LDA run on C [Fd-3m], +1.2% uniaxial strain along [111] finished: cell volume per atom = 5.6 Å³/atom [observed: unstrained C (Fd-3m): volume 5.67 Å³/atom (diffraction)]
r²SCAN+rVV10 run on orthorhombic Cu2SiS3 [Imm2] (remark: doubtful) finished: hole effective mass mh* harmonically averaged over directions = 1.179 m0
optB88-vdW run on L10 CoPt [P4/mmm], +1% uniaxial strain along [001] finished: magnetization M = 1.10 μ_B/atom [observed: unstrained CoPt (P4/mmm): net moment 1.2 μB/atom]
HSE06 run on YSc2In3Te6 [C2/m] finished: calculated bandgap = 0.17 eV
PBEsol run on tetragonal intermetallic AuSn2In [I-4m2] (remark: doubtful: the cell is unstable against strain in DFT) finished: single-crystal elastic constant C11 = 53.78 GPa, single-crystal elastic constant C12 = 85.50 GPa, single-crystal elastic constant C13 = 64.14 GPa, single-crystal elastic constant C33 = 75.59 GPa, single-crystal elastic constant C44 = 6.21 GPa
GAM run on rhombohedral Mg3Zn4Se7 (magnesium zinc selenide) [R3] finished: cell volume per atom = 26.0 Å³/atom
PBEsol run on monoclinic NiPtAg2O4 (nickel platinum silver oxide) [P2/m], under uniaxial strain of -3% in the [010] direction (remark: doubtful: the gap is so narrow that the bands may be crossed or inverted) finished: calculated direct gap Eg,dir = 0.402 eV
MACE-MPA-0 (machine-learned potential) run on orthorhombic intermetallic Mo2RhNi [Pmmm] finished: GH = 107.2 GPa, Young's modulus E in the Hill approximation = 282.2 GPa, Poisson's ratio (Hill) = 0.316, vL (polycrystal) = 6.166 km s⁻¹, polycrystalline transverse sound velocity = 3.198 km s⁻¹, Debye temperature (elastic) = 442.2 K
PBEsol run on monoclinic Cu2InGaO4 (copper indium gallium oxide) [C2/m] (remark: doubtful) finished: ⟨ε∞⟩ = 5.671, zero-frequency electronic refractive index (directional average) = 2.381
HSEsol+SOC run on chalcopyrite ZnGeP2 [I-42d], (110) biaxial strain, ε∥ = +1%, ε⊥ = 0 finished: calculated bandgap = 1.83 eV [observed: unstrained ZnGeP2 (I-42d): band gap 2.0 eV (single crystal, absorption edge and electroreflectance)]
MACE-MPA-0+D3(BJ) (machine-learned potential) run on NaPtPS4 [I4/mcm] finished: cell volume per atom = 22.3 Å³/atom
r2SCAN run on monoclinic PbCdSn2Te4 (lead cadmium tin telluride) [P2/m] finished: cell volume per atom = 31.9 Å³/atom
r2SCAN run on monoclinic LuScAl4S8 (lutetium scandium aluminum sulfide) [C2/m], using the LuScIn4S8 cell parameters (remark: without LO-TO splitting) finished: highest phonon wavenumber at q = 0 (without LO–TO splitting) = 294 1/cm
HSE06 run on monoclinic BaC2 (barium carbide) [C2/c] finished: calculated bandgap = 3.06 eV
HSE06+D3(BJ) run on monoclinic Al2P2Se5S [Cm] (remark: doubtful) finished: electron effective mass m* = 0.36 m0
rVV10 run on monoclinic W2Ti2Te5Se3 [Pm] finished: formation energy from the elements = -0.41 eV atom⁻¹